Ti8Al4CN3 (P-3m1), -1% axial strain in the [1-100] direction / DFT-r2SCAN / lattice parameter a 2.978 angstrom / cell parameter along the c axis 27.34 angstrom / density ρ 4.283 g cm⁻³ / mean distance to the closest neighbouring atom 2.263 angstrom / minimum distance from Al to its nearest neighbors 2.821 angstrom / distance from Al to its farthest first-shell neighbor 3.004 angstrom
ScTaC2 (Pmmn), -1% uniaxial strain along [100] / DFT-r2SCAN / lattice parameter a 3.171 angstrom / unit-cell parameter b 4.534 angstrom / cell parameter along the c axis 6.492 angstrom / density ρ 8.892 g cm⁻³ / mean distance to the closest neighbouring atom 2.216 angstrom / minimum distance from Sc to its nearest neighbors 2.271 angstrom
MnFe2 (Fmmm), ε_biax = +1.6% in the (001) plane / DFT-PBEsol / lattice parameter a 2.804 angstrom / unit-cell parameter b 3.976 angstrom / cell parameter along the c axis 11.76 angstrom / density ρ 8.439 g cm⁻³ / mean distance to the closest neighbouring atom 2.405 angstrom / minimum distance from Mn to its nearest neighbors 2.405 angstrom
Nb7C2N5 (Immm), ε_biax = +1% in the (010) plane / DFT-r2SCAN / lattice parameter a 3.154 angstrom / unit-cell parameter b 4.375 angstrom / cell parameter along the c axis 22.45 angstrom / density ρ 7.981 g cm⁻³ / mean distance to the closest neighbouring atom 2.190 angstrom / minimum distance from N to its nearest neighbors 2.187 angstrom
W2MoVTe8 (P3m1), +0.75% biaxial strain in the (0001) plane / r²SCAN+rVV10 / lattice parameter a 3.587 angstrom / cell parameter along the c axis 28.22 angstrom / density ρ 8.108 g cm⁻³ / mean distance to the closest neighbouring atom 2.726 angstrom / minimum distance from Mo to its nearest neighbors 2.732 angstrom / distance from Mo to its farthest first-shell neighbor 2.732 angstrom
Pb5SnSe4Te2 (Pm) / DFT-PBEsol / lattice parameter a 7.208 angstrom / unit-cell parameter b 3.953 angstrom / cell parameter along the c axis 12.53 angstrom / density ρ 8.025 g cm⁻³ / mean distance to the closest neighbouring atom 3.062 angstrom / lattice parameter β (conventional cell) 90.06 degrees
Zr2CrWTa4C8 (P-1), ε_biax = -3% in the (001) plane / DFT-r2SCAN / lattice parameter a 5.330 angstrom / unit-cell parameter b 6.146 angstrom / cell parameter along the c axis 6.391 angstrom / density ρ 11.88 g cm⁻³ / mean distance to the closest neighbouring atom 2.154 angstrom / minimum distance from Ta to its nearest neighbors 2.119 angstrom
post-perovskite magnesium metagermanate (Cmcm), under 4 GPa / DFT-HSE06 / lattice parameter a 2.788 angstrom / unit-cell parameter b 9.260 angstrom / cell parameter along the c axis 6.876 angstrom / density ρ 5.423 g cm⁻³ / mean distance to the closest neighbouring atom 1.915 angstrom / minimum distance from O to its nearest neighbors 1.883 angstrom [lab value: MgGeO3 (ilmenite, R-3) at ambient pressure: density 4.97 g/cm³]
Ta3W3Ti2 (Immm), under 8 GPa / DFT-r2SCAN / lattice parameter a 3.197 angstrom / unit-cell parameter b 4.484 angstrom / cell parameter along the c axis 18.14 angstrom / density ρ 15.20 g cm⁻³ / mean distance to the closest neighbouring atom 2.704 angstrom / minimum distance from Ti to its nearest neighbors 2.655 angstrom
Mo3Se4Te2 (P-6m2) / r²SCAN+D3(BJ) / lattice parameter a 3.376 angstrom / cell parameter along the c axis 20.69 angstrom / density ρ 6.987 g cm⁻³ / mean distance to the closest neighbouring atom 2.593 angstrom
Ca2Ni6Cu3Ag (Imm2), +1.5% uniaxial strain along [001] / DFT-r2SCAN / lattice parameter a 4.932 angstrom / unit-cell parameter b 8.065 angstrom / cell parameter along the c axis 8.718 angstrom / density ρ 7.000 g cm⁻³ / mean distance to the closest neighbouring atom 2.500 angstrom / minimum distance from Ca to its nearest neighbors 2.824 angstrom
Cs2SnPbSe6 (P1), ε_biax = -1% in the (001) plane / DFT-r2SCAN / lattice parameter a 7.208 angstrom / unit-cell parameter b 7.471 angstrom / cell parameter along the c axis 8.231 angstrom / density ρ 4.845 g cm⁻³ / mean distance to the closest neighbouring atom 2.774 angstrom / minimum distance from Se to its nearest neighbors 2.385 angstrom
Ti4GaC3 MAX phase / DFT-r2SCAN / lattice parameter a 3.083 angstrom / cell parameter along the c axis 23.19 angstrom / density ρ 5.169 g cm⁻³ / mean distance to the closest neighbouring atom 2.194 angstrom [lab value: a = 3.06 Å (MAX phase)]
BaAg2As2 (I4/mmm), +1.6% axial strain in the [001] direction / DFT-r2SCAN / lattice parameter a 4.544 angstrom / cell parameter along the c axis 11.44 angstrom / density ρ 7.072 g cm⁻³ / mean distance to the closest neighbouring atom 2.846 angstrom / minimum distance from Ba to its nearest neighbors 3.472 angstrom / distance from Ba to its farthest first-shell neighbor 3.652 angstrom [lab value: unstrained BaAg2As2 (I4/mmm): a = 4.603, c = 10.867 Å (295 K, diffraction)]
Ba2SnTe3 (C2/c), under 3 GPa / DFT-HSE06 / lattice parameter a 14.95 angstrom / unit-cell parameter b 6.731 angstrom / cell parameter along the c axis 9.395 angstrom / density ρ 5.745 g cm⁻³ / mean distance to the closest neighbouring atom 3.188 angstrom / minimum distance from Sn to its nearest neighbors 2.981 angstrom
Fe4NiGa2 (R-3m) / DFT-PBEsol / lattice parameter a 4.006 angstrom / cell parameter along the c axis 17.54 angstrom / density ρ 8.614 g cm⁻³ / mean distance to the closest neighbouring atom 2.428 angstrom / minimum distance from Fe to its nearest neighbors 2.364 angstrom / distance from Fe to its farthest first-shell neighbor 2.895 angstrom